First-principles data

Formula & Space group & System & Functional & Remark & Maximum zone-center phonon frequency (no LO-TO splitting) [cm-1] & measured \\
\hline
rhombohedral AgCaSeCl & R-3m, rhombohedral & +3% biaxial strain in the (0001) plane & MACE-MPA-0+D3(BJ) (machine-learned potential) & without LO-TO splitting & 241 & - \\
orthorhombic VSiC2 & Pmn2_1, orthorhombic & - & GGA-PBEsol & without LO-TO splitting & 760 & - \\
monoclinic iodine(I) bromide & P2_1/c, monoclinic & - & MACE-MPA-0+D3(BJ) (machine-learned potential) & without LO-TO splitting & 218 & - \\
SrInN & P4/nmm & - & GGA-PBEsol & without LO-TO splitting & 601 & - \\
monoclinic Al3Ti6C2N & Cm, monoclinic & - & MACE-MPA-0 (machine-learned potential) & without LO-TO splitting & 635 & - \\
monoclinic ZnCaP & C2/m, monoclinic & +3% uniaxial strain along [010], other dimensions held & HSE06 hybrid DFT & without LO-TO splitting & 280 & - \\
cubic Co3Si & Pm-3m, cubic & - & HISS & without LO-TO splitting & 321 & - \\
rhombohedral GdKTe2 & R-3m, rhombohedral & +1.6% uniaxial strain along [0001], other dimensions held & GGA-PBEsol & without LO-TO splitting & 144 & - \\
orthorhombic AuCOBr & Pmn2_1, orthorhombic & on the lattice of CuCOBr & rVV10 & without LO-TO splitting & 2036 & - \\
cubic NiMn2Cr & Fm-3m, cubic & +2.4% biaxial strain in the (001) plane & GGA-PBEsol & doubtful; without LO-TO splitting & 263 & - \\
monoclinic BaCO3 & P21/m & - & r2SCAN meta-GGA & without LO-TO splitting & 1442 & BaCO3 (Pnma): highest zone-centre phonon 1520 cm⁻¹ (unpolarised Raman) \\
cubic SnIrMn2 & F-43m, cubic & - & PET-OMat-S (machine-learned potential) & not the ground state; without LO-TO splitting & 200 & - \\
orthorhombic chromium monoboride & - & +2.4% shear strain between [100] and [010] & HSE06 hybrid DFT & without LO-TO splitting & 844 & - \\
rhombohedral In3Ba2Ge & R-3m, rhombohedral & - & PET-MAD-S 1.6 (machine-learned potential) & without LO-TO splitting & 147 & - \\
tetragonal BiAgF4 & P4/mmm, tetragonal & - & PBEsol+D4 & without LO-TO splitting & 366 & - \\
monoclinic Al2Ga2N3As & Cm, monoclinic & - & r2SCAN meta-GGA & without LO-TO splitting & 664 & - \\
orthorhombic PdLi2F3Cl & Amm2, orthorhombic & - & r2SCAN meta-GGA & without LO-TO splitting & 512 & - \\
triclinic GaPOS3 & P1, triclinic & - & MACE-MPA-0 (machine-learned potential) & without LO-TO splitting & 925 & - \\
trigonal In4PAs3 & P3m1, trigonal & - & GGA-PBEsol & without LO-TO splitting & 307 & - \\
cadmoselite (cadmium(II) selenide) & - & -0.5% biaxial strain in the (0001) plane & GGA-PBEsol & without LO-TO splitting & 187 & - \\
cubic GaRhFeZr & F-43m, cubic & -0.75% biaxial strain in the (001) plane & HSE06 hybrid DFT & without LO-TO splitting & 257 & - \\
monoclinic ZnHg5S5Te & Cm, monoclinic & on the lattice of Pb5ZnS5Te & r2SCAN meta-GGA & without LO-TO splitting & 312 & - \\
tetragonal GaCu2Pt & P4/mmm, tetragonal & - & MACE-MPA-0 (machine-learned potential) & without LO-TO splitting & 195 & - \\
tetragonal AgPd5 & P4/mmm, tetragonal & - & GGA-PBEsol & without LO-TO splitting & 221 & - \\